Ba2CaMoO6 (Fm-3m): calculated and measured properties

Lattice constant a: calculated: PBEsol 8.352 Å; r2SCAN 8.403 Å; PBE 8.456 Å | expt.: 8.38 Å; 8.38 Å (diffraction); 8.378 Å (cubic rock-salt-ordered double perovskite, 300 K, synchrotron X-ray and TOF neutron powder diffraction); 8.376 Å
Volume: calculated: SevenNet-l3i5 (machine-learned potential) 15.37 Å³/atom; SevenNet-0 (machine-learned potential) 15.36 Å³/atom; PET-OMat-S (machine-learned potential) 15.23 Å³/atom; revTPSS 14.9 Å³/atom; PBEsol 14.56 Å³/atom; PBE 15.11 Å³/atom; r2SCAN 14.77 Å³/atom; LDA 14.14 Å³/atom; PBE+U 15.27 Å³/atom; r2SCAN+rVV10 14.61 Å³/atom; r2SCANh 14.67 Å³/atom; PET-MAD-S 1.6 (machine-learned potential) 14.73 Å³/atom; PET-OMAD-S (machine-learned potential) 14.55 Å³/atom; HSE06 14.67 Å³/atom | expt.: 14.71 Å³/atom (diffraction)
Highest zone-center phonon (calculated without LO-TO splitting): calculated: PBE+U 766 cm⁻¹; SevenNet-0 (machine-learned potential) 776.5 cm⁻¹; r2SCAN 811 cm⁻¹; PBE 776.3 cm⁻¹; PBEsol 800.7 cm⁻¹ | expt.: 802 cm⁻¹ (powder, Raman)